S (P32), Li substituting for S (site 2 of 2), 1 in 27; mTASK; net spin moment of the cell 0.996 μB; largest spin moment on one atom 0.239 μB
Nb$_{6}$C$_{5}$N (P$\bar{3}$1m); MS2; density of states within about 0.4 eV of the Fermi level 0.423 states/eV per atom
HfMoO$_{4}$ (I4$_{1}$/amd), neutral Mo-on-Hf antisite, 24-atom cell; DFT-r2SCAN; mean outward shift of the defect site's first shell of neighbours -0.027 Å; largest shift of a host atom 0.028 Å
Sn$_{2}$TiO$_{4}$ (P4$_{2}$/mbc); SevenNet-l3i5 (machine-learned potential); formation energy -2.04 eV per atom
BaMnPtO$_{6}$ (P312), neutral H interstitial, 27-atom cell; ωB97X; calculated gap between filled and empty levels 5.684 eV; net spin moment of the cell 4 μB; largest spin moment on one atom 2.869 μB
Pt$_{6}$Cu$_{5}$As(001) surface (Immm), 17.6 Å film; DFT-HSE06; density of states within about 0.2 eV of the Fermi level 0.317 states/eV per atom
PuZn$_{2}$ (Fd$\bar{3}$m); DFT-HSE06; density of states within about 0.4 eV of the Fermi level 0.979 states/eV per atom; spin polarisation near the Fermi level 40.98 %; largest spin moment on one atom 5.247 μB
La$_{3}$Ti$_{2}$N$_{6}$(101) surface (I4/mmm), 7.7 Å film; DFT-PBEsol; work function 4.04 eV
Mn$_{2}$AlSi(100) surface (I4/mmm), 7.5 Å film; AM05; density of states within about 0.2 eV of the Fermi level 0.738 states/eV per atom; spin polarisation near the Fermi level -6.89 %; largest spin moment on one atom 3.059 μB
PtPdNi$_{3}$ (C2/m), neutral Pd-on-Ni antisite (next to 10 Ni and 2 Pt), 30-atom cell; DFT-PBEsol; density of states within about 0.4 eV of the Fermi level 1.467 states/eV per atom; spin polarisation near the Fermi level -51.67 %; net spin moment of the cell 16.26 μB; largest spin moment on one atom 0.808 μB
In4GaAs5 (I-4), (100) surface, 4.7 Å film; DFT-r2SCAN (remark: doubtful); work function 4.38 eV
CdHg$_{3}$S$_{2}$Te$_{2}$(11$\bar{2}$0) surface (R3m), 10.9 Å film; DFT-r2SCAN; electron affinity 4.64 eV
Ti5O2, (001) film, about 8 Å thick, with V for the outermost Ti; DFT-r2SCAN; work function 3.27 eV
HfAl, thin film exposing the (110) face, about 12 Å thick, with Ta for the outermost Hf; r²SCAN+rVV10; work function 3.92 eV
MnPdPtO6 (P312); DFT-HSE06; largest spin moment on one atom 2.726 μB
NbPd$_{3}$Zn$_{2}$ (P4/mmm), Mo substitutional on Nb, 1 in 4; DFT-HSE06; density of states within about 0.4 eV of the Fermi level 0.335 states/eV per atom
YScPt (P31m), Ti substitutional on Y, 1 in 9; DFT-HSE06; substitution energy 1.23 eV
LaCuZr$_{2}$N$_{4}$ (P2$_{1}$/m), Zn substitutional on Cu, 1 in 4; DFT-r2SCAN; substitution energy -0.33 eV
WMo$_{2}$O$_{8}$ (P$\bar{3}$m1), ultrathin sheet, 2 layers; rev-vdW-DF2; work function 6.11 eV
TiPt$_{4}$Pd$_{3}$Si$_{8}$ (Pm), neutral Si vacancy (site 7 of 8), 32-atom cell; DFT-PBEsol; density of states within about 0.4 eV of the Fermi level 0.403 states/eV per atom
AgFeRh$_{4}$Ga$_{2}$ (P4/mmm); DFT-HSE06; density of states within about 0.4 eV of the Fermi level 0.247 states/eV per atom; spin polarisation near the Fermi level -30.55 %; largest spin moment on one atom 3.684 μB
TaPt2S2Se4 (Cm), neutral Pt vacancy (next to 1 S and 5 Se), 27-atom cell; r²SCAN+D3(BJ); density of states within about 0.4 eV of the Fermi level 0.288 states/eV per atom
CaYAgS$_{3}$(010) surface (P2$_{1}$/m), 7.8 Å film; HLE17; ionization energy 6.43 eV
V$_{7}$Co$_{6}$, thin film exposing the (10$\bar{1}$1) face, about 8 Å thick; BEEF-vdW (remark: doubtful: the cells may be in different spin or electronic states, so their differences needn't come from the stated change); density of states within about 0.2 eV of the Fermi level 1.524 states/eV per atom
Hf$_{3}$Se$_{2}$, neutral Se vacancy in a sheet, 20-atom cell, Hf-rich; DFT-HSE06 (remark: doubtful: it includes the strain energy of another functional's geometry); formation energy 1.23 eV
RuRh$_{8}$ (I4/mmm); PET-OMat-S (machine-learned potential); formation energy 0.00 eV per atom
CuAgCdGeTe$_{4}$ (C2); TM (remark: doubtful: it includes the strain energy of another functional's geometry); energy of mixing from Cu2CdGeTe4 and Ag2CdGeTe4 in the I-42m structure -1.499 meV/atom
Ge$_{3}$Si (Pmm2), In substitutional on Ge (next to 4 Ge), 1 in 24; MACE-MPA-0 (machine-learned potential); substitution energy 0.72 eV
Cd$_{5}$SeTe$_{4}$ (I$\bar{4}$m2), Bi substitutional on Te (site 2 of 2), 1 in 12; DFT-HSE06 (remark: doubtful: the k-mesh, or the interpolation on it, may be too coarse); calculated widest gap near the Fermi level 0.874 eV; vs lab value: undoped Cd5SeTe4 (alloy, F-43m): band gap = 1.43 eV (photoluminescence)
Cd$_{3}$S$_{2}$Te (C2/c); DFT-PBEsol; formation energy -0.40 eV per atom
Hf$_{2}$TiGeO$_{8}$ (P2/m); DD-RSH-CAM; calculated widest gap near the Fermi level 5.134 eV; calculated gap between filled and empty levels 5.134 eV
Ta$_{7}$In (Cmmm); DFT-PBEsol; density of states within about 0.4 eV of the Fermi level 0.827 states/eV per atom; shear modulus (Hill average) 70.64 GPa; Young's modulus (Hill average) 188.2 GPa; Poisson's ratio (Hill average) 0.332